Calculated properties

formula; space group; system; theory; remark; result; lab value
Mo2S5SeW; P3m1, No. 156; -; rVV10; without LO-TO splitting; maximum zone-center phonon frequency (no LO-TO splitting) 440 1/cm; -
zincblende AsGa; F-43m, No. 216; -; BLYP; -; atomic volume 25 Å^3/atom; volume 22.59 Å³/atom (diffraction)
Mg5Se2Te3; R3m, No. 160; -; PET-MAD-S 1.6 (machine-learned potential); -; atomic volume 31 Å^3/atom; -
AlCu4ScTiZn; P4/mmm, No. 123; -; PET-OMAD-S (machine-learned potential); -; heat of formation -0.3 eV per atom; -
GaIn5Rh4Ru2; I4mm, No. 107; +3% [110] uniaxial strain; r2SCAN+rVV10; -; calculated band-gap energy 0.0 eV; -
BaCaN4; C2, No. 5; -3% isotropic strain within the (001) plane; PET-OMat-S (machine-learned potential); -; frequency of the lowest Γ-point optical mode (negative values denote imaginary frequencies) 109.5 1/cm; -
Co8N; Fm-3m, No. 225; sheared by +3% between the [001] and [110] axes; SevenNet-0 (machine-learned potential); -; "E(ε) − E(0) 2.292 meV per atom; τ 2.346 GPa"; -
Ca2LuO6W; C2/m, No. 12; -; r2SCAN; -; near-Fermi-level density of states (DOS, window half-width ≈ 0.2 eV) 0.450 states/eV per atom; -